tetradymite-type Sb2Te2Se (R-3m, rhombohedral) by r2SCAN+D4 → sound velocity, longitudinal 2.94 km s⁻¹, shear sound velocity 1.74 km s⁻¹, θ_D 173 K
alpha-CsCl (Pm-3m) by r²SCAN → enthalpy of formation -2.24 eV atom⁻¹ [experiment: formation enthalpy = -443 kJ/mol (CsCl type)]
Mg4Nb2O9 (P-3c1, trigonal) by HSEsol → lattice parameter a 5.121 Å, c-axis length 13.884 Å [experiment: a = 5.171 Å (Nb2Mn4O9 type)]
α-Sn (Fd-3m) by vdW-DF3-opt2 → second-order elastic constant C33 57.0 GPa, second-order elastic constant C44 25.8 GPa, second-order elastic constant C66 25.8 GPa [experiment: C44 = 36.2 GPa (gray tin)]
TlAsSe2 (P2_1/c, monoclinic) by HSE06+D3 → computed E_g^dir 1.34 eV
FeSb2O4 (P4_2/mbc, tetragonal) by PBE0 → computed E_gap 2.80 eV
rock-salt YbS (Fm-3m) by PBEsol → second-order elastic constant C33 196 GPa, second-order elastic constant C44 41.2 GPa, second-order elastic constant C66 41.2 GPa
RuO2 (P42/mnm) by rev-vdW-DF2 → μ_spin(Ru) 0.00 μ_B
Pd2MnSn (Fm-3m, cubic) by PBEsol → enthalpy of formation -0.36 eV atom⁻¹
Ba2CuTeO6 (C2/m) by revPBE+D3 → volume 14.5 Å3/atom [experiment: Ba2CuTeO6 (I4/m): volume = 13.50 Å³/atom (diffraction)]
rock-salt ThC by optB86b-vdW → volume 18.9 Å3/atom
RbSc(SeO3)2 (P6_3mc, hexagonal) by r2SCAN+D4 → volume 16.4 Å3/atom [experiment: volume = 16.57 Å³/atom (298 K, diffraction)]
HfRh3 (Pm-3m) by PBE0 → net magnetic moment μ 0.00 Bohr magnetons per atom
K2Ce(PO4)2 (I41/amd) by r2SCANh → volume 15.9 Å3/atom [experiment: volume = 15.86 Å³/atom (diffraction)]
Ca2Fe2O5 (Pnma) by RPBE → second-order elastic constant C33 178 GPa, second-order elastic constant C44 57.7 GPa, second-order elastic constant C66 54.7 GPa
CdCl2-type CoCl2 by revPBE+D3 (remark: D3 may have made this false; of the electrons alone, at long wavelengths) → index of refraction (n) 2.55, optical anisotropy Δn 0.867 [experiment: refractive index = 1.51 (at 630 nm)]
Rb2TeI6 (Fm-3m, cubic), structure relaxed with r2SCAN+rVV10 by G0W0 from r2SCAN → computed E_g^dir 2.69 eV
FeB-type TiB by optB86b-vdW → volume 10.5 Å3/atom [experiment: volume = 10.67 Å³/atom (diffraction)]
NaCl-type SrS by r²SCAN (remark: of the electrons alone, at long wavelengths) → index of refraction (n) 2.07, optical anisotropy Δn 0.000 [experiment: refractive index = 2.107 (B1, at 589 nm)]
InSb2Se4Br (C2/m, monoclinic) by optB88-vdW → lattice parameter a 21.047 Å, lattice constant b 4.066 Å, c-axis length 12.081 Å, interaxial angle β 118.62 degrees [experiment: a = 20.772, b = 4.002, c = 11.939 Å (293 K, X-ray diffraction, on the paper's own axes)]
cubic pyrochlore AgSbO3 by HSE06 → volume 13.6 Å3/atom [experiment: volume = 13.44 Å³/atom (298 K, diffraction)]
gray As (R-3m) by r2SCANh (remark: it relaxed far from the starting structure) → computed E_gap 1.05 eV [experiment: As (grey amorphous): band gap = 1.2 eV (300 K)]
Ba4Ru3O10 (Cmce, orthorhombic) by optB86b-vdW → bulk elastic modulus 109 GPa [experiment: bulk modulus = 113.3 GPa (X-ray diffraction to 5.4 GPa)]
BaHgSe2 (Pmc2_1, orthorhombic) by revPBE+D3 → volume 30.6 Å3/atom [experiment: volume = 30.76 Å³/atom (153 K, diffraction)]